Simulation summary

formula & space group & theory & remark & B/G ratio & vl [km s⁻¹] & vt [km s⁻¹] & mean acoustic wave velocity [km s⁻¹] & Debye temperature [K] & minimum lattice thermal conductivity [W/(m·K)] & experimental value \\
\hline
KIn5S8 & C2/m, #12 & DFT-r2SCAN & - & 2.30 & 3.99 & 2.09 & 2.34 & 242 & 0.55 & - \\
MnP-type CoAs & - & DFT-r2SCAN & metallic, and in good metals electrons carry most of the heat & 1.88 & 5.73 & 3.20 & 3.56 & 448 & 1.2 & Debye temperature = 397 K (orthorhombic MnP-type, single crystal, calorimetric, heat capacity) \\
NbFe4Ir & F-43m, #216 & DFT-r2SCAN & metallic, and in good metals electrons carry most of the heat & 2.16 & 5.49 & 2.94 & 3.28 & 415 & 1.1 & - \\
La2Ir4Ge3Sb & P-4m2, #115 & DFT-r2SCAN & metallic, and in good metals electrons carry most of the heat & 2.56 & 4.50 & 2.28 & 2.55 & 283 & 0.70 & - \\